(100)-oriented orthorhombic NaPaO₃ surface (space group Pnma, orthorhombic) | r2SCAN+rVV10 | surface energy γ 1.24 J/m^2
Ge in Si(001) under −4% strain exposed to Bi at Δμ_Bi = −0.15 eV | r2SCAN meta-GGA | surface energy (E_surf) 0.813 J/m^2 | potential for clearing -0.837 eV | distance from a phase boundary 0.40 eV | segregation energy ΔE_seg -0.0891 eV
(001)-oriented monoclinic Ba₂Pd₂P₂H surface (space group P2₁, monoclinic) | r2SCAN meta-GGA | surface energy γ 0.64 J/m^2
K2TiCl6 (space group P-31m) | r2SCAN+rVV10 | formation energy -2.06 eV/atom [lab value: K2TiCl6 (Fm-3m): formation enthalpy -1761 kJ/mol, or -2.028 eV/atom (powder, 298.15 K, National Bureau of Standards evaluation of thermochemical measurements)]
cubic TaMnSb (space group F4̄3m, cubic) | r2SCAN meta-GGA | total magnetic moment per atom 0.33 μB/atom
cubic Hg₄SF₆ (space group Fd3̄m, cubic) | r2SCAN meta-GGA | total magnetic moment per atom 0.00 μB/atom
orthorhombic NaYSi (space group Cmcm, orthorhombic) | r2SCAN+rVV10 | largest site-resolved magnetic moment 0.06 μ_B | saturation magnetic polarisation Js 0.03 T | Fermi-level spin polarization magnitude 2 %
trigonal Ba₂NH₃ (space group P3m1, trigonal) | r2SCAN meta-GGA | total magnetic moment per atom 0.00 μB/atom
zinc-blende BeSe | r2SCAN meta-GGA | mean atomic volume 17.2 A^3/atom
tetragonal La₂C₂O (space group P4/nmm, tetragonal) | r2SCAN+rVV10 | theoretical energy gap 0.00 eV
tetragonal MgBeSi (space group P4/nmm, tetragonal) | r2SCAN meta-GGA | formation energy 0.01 eV/atom
Zr₃AlC₂ MAX phase | DFT (PBEsol) | mean atomic volume 15.6 A^3/atom
(111)-oriented L12 TmIn₃ surface | RPBE | Ead of H using RPBE 0.15 eV | Ead of N using RPBE 0.37 eV | RPBE adsorption energy difference E_ads(H) − E_ads(N) -0.22 eV
cubic CsSrH₃ (space group Pm3̄m, cubic), lanthanum-for-strontium substitution (LaSr) | r2SCAN, against HSE06's band edges | depth of the defect's deepest level from the nearer band edge 1.08 eV | EC − ED of the dopant 1.08 eV
rhombohedral Cs₂Pd₃Hg₅ (space group R3̄m, rhombohedral), no spin | r2SCAN meta-GGA | density ρ 9.02 g cm⁻³ | atomisation energy per atom 1.88 eV/atom | N(EF) 0.23 per eV per atom
Al–vacancy pair in polar HfO₂ (four-coordinated vacancy site, Δμ(O) = −1 eV) | VASP (PBEsol, Makov-Payne) | relaxation energy for the first trapped electron 1.13 eV | effective electron correlation energy U 0.148 eV
orthorhombic HfNF (space group Fdd2, orthorhombic) | HSE06 hybrid DFT | theoretical energy gap 4.32 eV
(101)-oriented orthorhombic DyRhSi surface (space group Pnma, orthorhombic) | r2SCAN meta-GGA | surface energy γ 1.27 J/m^2
(112)-oriented orthorhombic WMnB surface (space group Pnma, orthorhombic) | r2SCAN meta-GGA | electron work function 4.57 eV
LaNiSi (space group P4/nmm), (001) surface, no spin | r2SCAN+rVV10 | surface energy γ 0.57 J/m^2
tetragonal Th₃Si₂ (space group P4/mbm, tetragonal) | DFT (PBE) | mean atomic volume 25.6 A^3/atom [lab value: volume 25.50 Å³/atom (diffraction)]
monoclinic BaBe₄O₅ (space group C2/m, monoclinic) | r2SCAN meta-GGA | theoretical energy gap 4.89 eV
triclinic RbIn₃Br₄ (space group P1̄, triclinic) | r2SCAN+rVV10 | mean atomic volume 33.3 A^3/atom
monoclinic NaTaTe₂ (space group P2₁/m, monoclinic) | r2SCAN+rVV10 | atomisation energy per atom 4.26 eV/atom | N(EF) 0.221 per eV per atom